PBEsol predicts that Ag$_{2}$GeS$_{2}$Te [Cmc2$_{1}$] (+1.5% [010]/[001] shear strain) (remark: without LO-TO splitting) has a highest optical phonon frequency at Γ of 384 cm-1.
LDA gives GaCu$_{2}$Mg [P4/mmm] (remark: without LO-TO splitting) a highest optical phonon frequency at Γ of 309 cm-1.
PBEsol predicts that ordered Ga$_{0.75}$Al$_{0.25}$P$_{0.75}$Sb$_{0.25}$ [Amm2] (remark: without LO-TO splitting) has a highest optical phonon frequency at Γ of 392 cm-1.
rVV10 gives ordered In$_{0.5}$Ga$_{0.5}$S$_{0.25}$Se$_{0.75}$ [Pm] (-2% isotropic strain within the (001) plane) (remark: without LO-TO splitting) a highest optical phonon frequency at Γ of 289 cm-1.
HSE12s predicts that FeSi [Pm$\bar{3}$m] (+2% isotropic strain within the (110) plane) (remark: without LO-TO splitting) has a highest optical phonon frequency at Γ of 359 cm-1. In experiments on unstrained FeSi (cubic B20, P213), the highest zone-centre phonon is 436 cm⁻¹ (Raman scattering).
MACE-MPA-0 (machine-learned potential) gives Al$_{8}$LaZn$_{3}$ [P3m1] (remark: without LO-TO splitting) a highest optical phonon frequency at Γ of 407 cm-1.
PBEsol predicts that ZnAgAsO$_{4}$ [I$\bar{4}$] (+1.5% isotropic strain within the (001) plane) (remark: without LO-TO splitting) has a highest optical phonon frequency at Γ of 787 cm-1.
PBEsol+SOC predicts that GaPtHf [P$\bar{6}$m2] (remark: without LO-TO splitting) has a highest optical phonon frequency at Γ of 233 cm-1.
PBEsol gives YCoAl5 [P4/mmm] (remark: without LO-TO splitting) a highest optical phonon frequency at Γ of 388 cm-1.
EAM (force field) predicts that Al$_{3}$CuTa$_{4}$ [P3m1] (remark: without LO-TO splitting) has a highest optical phonon frequency at Γ of 252 cm-1.
HSE06 predicts that ordered CsK$_{0.5}$Rb$_{0.5}$AuP [Pm] (pressurized to 4 GPa) (remark: without LO-TO splitting) has a highest optical phonon frequency at Γ of 336 cm-1.
r²SCAN predicts that V$_{2}$AlYO$_{8}$ [I$\bar{4}$] (remark: without LO-TO splitting) has a highest optical phonon frequency at Γ of 861 cm-1.
r²SCAN predicts that YNaO$_{2}$ [P6$_{3}$/mmc] (-1% axial strain in the [11$\bar{2}$0] direction) (remark: without LO-TO splitting) has a highest optical phonon frequency at Γ of 538 cm-1.
PET-OMat-S (machine-learned potential) predicts that GaFeMn$_{2}$ [F$\bar{4}$3m] (remark: without LO-TO splitting) has a highest optical phonon frequency at Γ of 264 cm-1.
HSE06 gives ordered Mg$_{0.5}$Zn$_{0.5}$Ga$_{3}$ [P4/mmm] (remark: without LO-TO splitting) a highest optical phonon frequency at Γ of 225 cm-1.
r²SCAN predicts that Cu$_{4}$Hg [I4/m] (-1% axial strain in the [110] direction) (remark: without LO-TO splitting) has a highest optical phonon frequency at Γ of 198 cm-1.
vdW-DF-cx predicts that WOF$_{4}$ [I4] (remark: without LO-TO splitting) has a highest optical phonon frequency at Γ of 868 cm-1.
r2SCAN+D3(BJ) gives 1T-SiTe$_{2}$ (remark: without LO-TO splitting) a highest optical phonon frequency at Γ of 334 cm-1.
r²SCAN gives L21 AlCo$_{2}$Ti (remark: without LO-TO splitting) a highest optical phonon frequency at Γ of 352 cm-1.
PBEsol gives ordered Ge$_{0.75}$Sn$_{0.25}$Te [R$\bar{3}$m] (remark: without LO-TO splitting) a highest optical phonon frequency at Γ of 158 cm-1.
r2SCAN+D3(BJ) predicts that tetragonal NbYO$_{4}$ [I4$_{1}$/a] (+1.5% [001] uniaxial strain, lateral dimensions fixed) (remark: without LO-TO splitting) has a highest optical phonon frequency at Γ of 803 cm-1. Measurements on unstrained NbYO4 (M fergusonite (monoclinic), C2/c) find a highest zone-centre phonon of 832 cm⁻¹ (Raman-active modes only, Raman spectroscopy).
PBEsol predicts that Sc$_{3}$MgO [Pm$\bar{3}$m] (+3% [110]/[001] shear strain) (remark: without LO-TO splitting) has a highest optical phonon frequency at Γ of 421 cm-1.
MACE-MPA-0 (machine-learned potential) predicts that Mo$_{3}$W$_{4}$ [R3m] (remark: without LO-TO splitting) has a highest optical phonon frequency at Γ of 228 cm-1.
PET-OMat-S (machine-learned potential) predicts that CoSn2 [I4/mcm] (remark: without LO-TO splitting) has a highest optical phonon frequency at Γ of 214 cm-1.